- tetragonal Pt$_3$In [I4/mmm]: LDA volume 15.8 Å³/atom; vs experiment: Pt3In (Pm-3m): volume = 15.86 Å³/atom (diffraction)